Ruddlesden-Popper SrLa2Al2O7 (space group I4/mmm) was studied in r2SCAN, where its volume equals 12.1 Å³/atom.
Within r2SCAN, orthorhombic CeOs2B2 (space group Fddd, #70) (non-spin-polarized) is found to have a volume of 14.8 Å³/atom.
Within r2SCAN+rVV10, orthorhombic RbFeSBr2 (space group Cmcm, #63) is found to have a volume of 30.3 Å³/atom.
PNH3Cl3 (space group P-1) was studied in r2SCAN+D4, where its volume equals 18.1 Å³/atom.
Within r2SCAN, cubic Hf6Co16Si7 (space group Fm-3m, #225) is found to have a volume of 12.4 Å³/atom.
Within r2SCAN, tetragonal YFeN2 (space group P4/nmm, #129) is found to have a volume of 13.6 Å³/atom.
Within r2SCAN+rVV10, monoclinic Tl2Ag2TeS (space group P21/m, #11) is found to have a volume of 24.8 Å³/atom.
Within r2SCAN+U, cubic CoMnO2 (space group Fd-3m, #227) is found to have a volume of 10.3 Å³/atom.
Within r2SCAN+U, Ni2MnF6 (space group P-421m) is found to have a volume of 11.8 Å³/atom.
Within r2SCAN, KOCN (space group Ima2) is found to have a volume of 15.9 Å³/atom.
Within r2SCAN+U, monoclinic Hg2MnUO6 (space group C2, #5) is found to have a volume of 18.3 Å³/atom.
tetragonal CsGaCl4 (space group I41/a, #88) was studied in PBE, where its volume equals 37.2 Å³/atom. Experimentally, CsGaCl4 (Pnma) has a volume of 32.73 Å³/atom (diffraction).
Within r2SCAN, monoclinic BaBeSi2O6 (space group P21, #4) is found to have a volume of 12.1 Å³/atom.
Th2(CN2)N2 (space group Fmmm) was studied in r2SCAN+rVV10, where its volume equals 15.5 Å³/atom.
La3SnSe3 (space group I4/mmm) was studied in r2SCAN+rVV10, where its volume equals 28.5 Å³/atom.
Within r2SCAN, orthorhombic LiMnVO4 (space group Cmcm, #63) is found to have a volume of 11.2 Å³/atom. Experimentally, LiMnVO4 (Cmcm) has a volume of 11.45 Å³/atom (297 K, diffraction).